DFT results

Calculations on tetragonal Co2RhW in P4/mmm with MACE-MPA-0 (machine-learned potential) yield a mean atomic volume of 13 Å³/atom.
As measured, AlAs (F-43m) has a volume of 22.67 Å³/atom (diffraction). With PET-OMAD-S (machine-learned potential), we obtain for wurtzite AlAs in P63mc a mean atomic volume of 23 Å³/atom.